Computed values

ScNbGe4 (I422); PBEsol; a-axis lattice constant: 5.432 Å; lattice parameter c: 7.522 Å; mass density: 6.410 g/cm³; average nearest-neighbor distance ⟨dNN⟩: 2.728 Å
tetragonal HfTa3NbC5 (I4mm, No. 107), -1.5% biaxial strain in the (100) plane; PBEsol; density of states within about 0.2 eV of the Fermi energy: 0.302 states/eV per atom; ΔE vs. the undeformed cell: 11.04 meV atom⁻¹; average of the two in-plane principal stresses (tension taken as positive): -10.68 GPa
trigonal ordered MoS1.5Se0.5 (P3m1, No. 156), +1.2% shear strain between [11-20] and [0001]; PBE+D3(BJ); hole effective mass (harmonic mean over directions): 0.783 mₑ; ΔE vs. the undeformed cell: 0.174 meV atom⁻¹; shear component of the stress tensor: 0.260 GPa
RuNi3Cu2Al4 (P3m1); r²SCAN; density of states within about 0.2 eV of the Fermi energy: 0.467 states/eV per atom
TaSbO5 (Amm2); r²SCAN; calculated bandgap: 2.0 eV
LiCrS2 (C2/m), +1% uniaxial strain along [001]; PBEsol; maximum local spin moment: 2.658 Bohr magnetons; ΔE vs. the undeformed cell: 0.385 meV atom⁻¹; uniaxial stress σ (positive in tension): 0.957 GPa [lab value: unstrained LiCrS2 (P-3m1): ordered moment = 2.26 μB (for Cr, by neutron scattering)]
Zr2HfO6 (P-3m1), on the lattice of Zr2TiO6; r²SCAN; conduction-band effective mass: 0.87 mₑ
ReCu (P4/mmm); PET-OMAD-S (machine-learned potential); volume per atom: 13 Å³ per atom